Simulation summary

We ran a fit to the RPA's screening (on r2SCAN's bands) on ZnAl2S4 [Fd-3m] and found that its screening parameter μ is 1.30 Å⁻¹.
When FeOCl-type zirconium nitride bromide is calculated with r2SCAN+rVV10, the ΔE_f is -1.90 eV atom⁻¹.
When AgPd2Re2 [I4/mmm] is calculated with r²SCAN, the mean atomic volume is 15.2 Å^3/atom.
We ran r2SCAN+rVV10 on the (0001) surface of Mo2N3 [P-6m2] and found that its work function is 7.09 eV.
We ran r²SCAN on LiCl·H2O [Amm2] and found that its mean atomic volume is 12.8 Å^3/atom. Measurements on LiH2ClO (Cmcm) find a volume of 11.26 Å³/atom (173 K, diffraction).
We ran r²SCAN on dirubidium molybdate (Rb2MoO4) [P21/c] and found that its calculated energy band gap is 5.05 eV.
We ran r²SCAN on IrPt2Sn3Y3 [P-62m] and found that its net spin moment is 0.00 μ_B/atom.
We ran r2SCAN+rVV10 on the (10-11) surface of Zr2TlN [P63/mmc] and found that its surface energy γ is 1.74 J m-2.
We ran r²SCAN on calcium neptunate (CaNpO4) [C2/m] and found that its largest local moment is 0.95 Bohr magnetons, its saturation magnetisation μ_0M_s is 0.15 T and its energy by which FM order is favored over the best competing order is 4 meV per magnetic atom.
We ran r2SCAN+rVV10 on AuPtZr [I4mm] and found that its calculated energy band gap is 0.00 eV.
When NaCl-type vanadium monohydride is calculated with r2SCAN+rVV10, the ΔE_f is -0.21 eV atom⁻¹.
We ran r²SCAN on LiNbO2 [P63/mmc] and found that its crystal density is 5.75 g/cm^3 and its E_coh is 6.03 eV atom⁻¹.